| Crystal | Symmetry | Functional | Remark | Result | experimental value |
|---|---|---|---|---|---|
| ordered Ga0.75Al0.25N | P3m1, No. 156 | PBE0@PBE | - | computed lowest direct bandgap 4.318 eV | Ga0.75Al0.25N (alloy, P63mc): band gap = 3.95 eV (film, 106 nm, 300 K, spectroscopic ellipsometry) |
| ScGaAl4N6 | Cm | DFT (PBE) | doubtful | hole conductivity effective mass (directional harmonic mean) 2.181 m_e | - |
| Y-Mg-In compound YMg4In | F-43m, No. 216 | PET-OMat-S (machine-learned potential) | - | frequency of the lowest Γ-point optical mode (negative values denote imaginary frequencies) 55.96 1/cm | - |
| platinum nickel silicide PtNiSi | Pm, No. 6 | MACE-MPA-0 (machine-learned potential) | - | bulk modulus 184 GPa | - |
| LiHS | Pmc2_1, No. 26 | DFT (PBE) | - | lattice parameter a 6.165 Å; b-axis lattice constant 3.940 Å; length of lattice vector c 7.878 Å; mass density 1.389 g/cm³; mean nearest-neighbour distance 1.733 Å | a = 6.149, b = 3.938, c = 7.834 Å (diffraction, on the paper's own axes); LiHS (P42/mmc): density = 1.38 g/cm³ |
| indium gold antimonide In2Au3Sb5 | R3m, No. 160 | DFT (PBEsol) | doubtful | atomic volume 30.7 A^3/atom | - |
| lithium carbide LiC | Immm, No. 71 | GW (G₀W₀@PBE) | - | computed electronic band gap 5.48 eV | - |
| tantalum oxide Ta2O5 | Pmmn, No. 59 | MACE-MPA-0 (machine-learned potential) | - | ΔHf -3.04 eV per atom | Ta2O5 (phase not stated): formation enthalpy = -489 kcal/mol (298 K) |